Simulation summary

With r2SCAN+U, we obtain for BeCu$_{2}$O$_{2}$ (I4/mmm) (temperature: 300, grain: 20) a lattice thermal conductivity along c at 300 K by the Boltzmann equation in r2SCAN+U of 28.49 W/(m K).

Calculations on MgNiO3 (R-3) (temperature: 300) with r2SCAN+U yield a lattice thermal conductivity along c at 300 K by the Boltzmann equation in r2SCAN+U of 18.83 W/(m K) and a rise in the lattice thermal conductivity in r2SCAN+U at 300 K with one isotope of each element of 2.7 %.

Calculations on CsCuO (Pnma) (temperature: 300) with r2SCAN+U yield a lattice thermal conductivity along c at 300 K by the Boltzmann equation in r2SCAN+U of 0.90 W/(m K).

With r2SCAN+U, we obtain for 3R-RhCuO$_{2}$ (temperature: 300) a lattice thermal conductivity along c at 300 K by the Boltzmann equation in r2SCAN+U of 68.36 W/(m K).

With r2SCAN+U, we obtain for CuBO$_{2}$ (I$\bar{4}$2d) (temperature: 300) a lattice thermal conductivity along c at 300 K by the Boltzmann equation in r2SCAN+U of 10.31 W/(m K).

With r2SCAN+U, we obtain for layered LiCoO2 (R-3m) (temperature: 300, grain: 20) a lattice thermal conductivity along c at 300 K by the Boltzmann equation in r2SCAN+U of 8.46 W/(m K). When LiCoO2 (R-3m) is measured, the thermal conductivity is 4 W/(m K) (polycrystal, 280 K, steady-state).

Calculations on CuBe3CoO5 (R3m) (temperature: 300) with r2SCAN+U yield a lattice thermal conductivity along c at 300 K by the Boltzmann equation in r2SCAN+U of 41.56 W/(m K).

With r2SCAN+U, we obtain for WSr$_{2}$O$_{5}$ (P2$_{1}$2$_{1}$2$_{1}$) (temperature: 300) a lattice thermal conductivity along c at 300 K by the Boltzmann equation in r2SCAN+U of 1.48 W/(m K).

With r2SCAN+U, we obtain for Ag3Cu5O4 (C2/m) (temperature: 300) a lattice thermal conductivity along c at 300 K by the Boltzmann equation in r2SCAN+U of 1.15 W/(m K).

Calculations on delafossite CoAgO$_{2}$ (R$\bar{3}$m) (temperature: 300, grain: 50) with r2SCAN+U yield a lattice thermal conductivity along c at 300 K by the Boltzmann equation in r2SCAN+U of 42.41 W/(m K) and a share of the lattice thermal conductivity in r2SCAN+U at 300 K that is left in grains of 50 nm of 39 %.

With r2SCAN+U, we obtain for AlBe$_{2}$CuO$_{4}$ (P$\bar{3}$m1) (temperature: 300, grain: 20) a lattice thermal conductivity along c at 300 K by the Boltzmann equation in r2SCAN+U of 53.48 W/(m K).

Calculations on NiO2 (Fd-3m) (temperature: 300) with r2SCAN+U yield a lattice thermal conductivity along c at 300 K by the Boltzmann equation in r2SCAN+U of 96.03 W/(m K).

With r2SCAN+U, we obtain for CuTlO (C2/c) (temperature: 300) a lattice thermal conductivity along c at 300 K by the Boltzmann equation in r2SCAN+U of 0.51 W/(m K).

Calculations on WCaRa$_{2}$O$_{6}$ (Fm$\bar{3}$m) (temperature: 300) with r2SCAN+U yield a lattice thermal conductivity along c at 300 K by the Boltzmann equation in r2SCAN+U of 3.78 W/(m K).

Calculations on AlCoO$_{3}$ (R$\bar{3}$) (temperature: 300, grain: 20) with r2SCAN+U yield a lattice thermal conductivity along c at 300 K by the Boltzmann equation in r2SCAN+U of 43.03 W/(m K).

With r2SCAN+U, we obtain for Cu$_{2}$BaO$_{4}$ (P4/mnc) (temperature: 300) a lattice thermal conductivity along c at 300 K by the Boltzmann equation in r2SCAN+U of 27.49 W/(m K).